Within rev-vdW-DF2, K₂TlInO₂Se₂ [Pmm2] (shear strain of +3.6% between the [100] and [001] directions) is found to have an electronic DOS in a window of about ±0.4 eV centered on the Fermi energy of 0.206 states/eV per atom.

Within r²SCAN, NbW3AlN5 [P3m1] is found to have an electronic DOS in a window of about ±0.2 eV centered on the Fermi energy of 0.390 states/eV per atom.

B2 nickel monosilicide was studied in PW91, where its volume equals 11.5 Å³ per atom. In experiments on NiSi (Pnma), the volume is 12.09 Å³/atom (diffraction).

TiSiN2O [Cc] (-0.5% uniaxial strain along [001]) was studied in r²SCAN, where its calculated smallest direct gap equals 2.849 eV.